At the DFT-PBE level, Sr3Zr2NbO9 (No. 164) shows a calculated density of 5.341 g cm⁻³, an average nearest-neighbor distance ⟨dNN⟩ of 2.219 Å, a lattice parameter a of 5.849 Å, a unit-cell edge length c of 7.160 Å, an average nearest-neighbor distance around Nb (CN = 6) of 2.021 Å and an average nearest-neighbor distance around Zr (CN = 6) of 2.091 Å.
Experiment gives bulk CsI (B2 (CsCl-type), Pm-3m) a band gap of 6.3 eV. At the HSE06+D3(BJ) level, the (001) surface plane of CsI (caesium iodide) (No. 225) (15.6 Å film) shows a calculated smallest valence-to-conduction band gap at the same k-point of 4.821 eV.
Experimentally, InSe (layered, R3m) has an electron affinity of 4.45 eV (few layers). According to hybrid DFT (HSE06), a sheet of monoclinic InSe (C2/m) (2 layers) has an electron affinity (EA) of 3.7 eV.
According to DFT-PBEsol, ZrGeO4 (zirconium orthogermanate) (No. 88) has an average high-frequency dielectric constant of 4.943, a polarization-averaged long-wavelength refractive index of 2.223 and a birefringence n∥ − n⊥ relative to the optic axis of -0.061.
According to DFT-PBEsol, Y2Hf2O7 (yttrium hafnate) (No. 12) has a formation enthalpy of -3.6 eV per atom.
According to PET-OMat-S (machine-learned potential), the (11-20) surface of InVC2 (R3m) (5.1 Å film) has a γ_surf of 1.4 J/m^2.
According to DFT-PBE, GaAl3PSb3 (Amm2) has a cell volume per atom of 28 Å3/atom.
At the PET-OMat-S (machine-learned potential) level, Al5InAs6 (P31m) shows a ΔE_mix vs. P3m1 InAs and P3m1 AlAs of 4.086 meV atom⁻¹.
According to DFT-PBEsol, WMoSi4 (Cmme) has a formation enthalpy of -0.5 eV per atom.
According to DFT (LDA), Sb2SeSTe (No. 10) has a CBM effective mass of 0.11 m_0.
According to DFT-PBEsol, a neutral silicon interstitial (Si_{i}) in ordered Ge0.25Si0.75 (No. 38) (under +0.75% of biaxial strain in the (11-20) plane, 32-atom cell, Ge-rich) (remark: doubtful) has a formation energy of 2.5 eV.
According to DFT-PBE, the (010) surface of W3GeSi5 (Fmm2) (20.7 Å film) has an average nearest-neighbor distance ⟨dNN⟩ of 2.576 Å, a film thickness measured between the outermost atomic centers of 18.59 Å and a shortest interatomic distance d_min of 2.515 Å.
At the DFT-PBEsol level, a CaBi2(001) slab (No. 63) (6.8 Å film) shows an average nearest-neighbor distance ⟨dNN⟩ of 3.240 Å, a film thickness measured between the outermost atomic centers of 4.733 Å and a shortest interatomic distance d_min of 3.102 Å.
According to DFT-PBEsol, a rock-salt lutetium monoselenide(110) slab (No. 225) (9.8 Å film) has a D(E) averaged from about 0.2 eV below to about 0.2 eV above EF of 0.703 states/eV per atom.
According to PET-MAD-S 1.6 (machine-learned potential), an In2AlN3(100) slab (No. 36) (15.4 Å film) has a γ_surf of 1.6 J/m^2.
When HfC (phase not stated) is measured, the mean surface energy is 2.13 J/m² (1723 K, multiphase equilibrium). According to SevenNet-0 (machine-learned potential), a B1 hafnium(IV) carbide(001) slab (9.3 Å film) has a γ_surf of 1.7 J/m^2.
According to DFT-PBEsol, a ferroelectric lithium metaniobate(11-20) slab (No. 161) (10.3 Å film) has a valence band maximum below the vacuum level of 7.0 eV.
According to PET-OMat-S (machine-learned potential), Ta2W4CN5 (No. 8) has a transverse acoustic velocity vT in polycrystalline form of 3.478 km/s and a Debye temperature derived from elastic moduli of 524.9 K.
According to DFT (r2SCAN), a substitutional hafnium impurity at the titanium site (Hf_{Ti}) in Mg2TiGeO6 (No. 146) (1 in 4) has a calculated width of the largest electronic gap close to EF of 3.915 eV and a calculated energy gap between occupied and unoccupied states of 3.915 eV.
According to DFT (r2SCAN), ordered Mg0.25Zn0.25Cd0.5O (No. 6) has an average nearest-neighbor distance around Zn (CN = 4) of 1.985 Å and an average nearest-neighbor distance around Cd (CN = 4) of 2.206 Å.
At the SevenNet-l3i5 (machine-learned potential) level, a substitutional bismuth impurity at the antimony site (Bi_{Sb}) in Li2PtSb (No. 216) (1 in 8) shows a substitutional energy of 0.5 eV.
At the DFT-PBEsol level, Nb2WV3C3 (No. 146) (remark: doubtful: the average over energy may be far from the value at the Fermi level itself, and can even change the other way) shows a D(E) averaged from about 0.4 eV below to about 0.4 eV above EF of 0.509 states/eV per atom.
At the DFT-PBEsol level, Ni2CuZn3 (No. 123) shows a formation enthalpy of -0.2 eV per atom.
According to revTPSS, natisite-type lithium titanosilicate has a calculated VBM–CBM gap of 3.5 eV.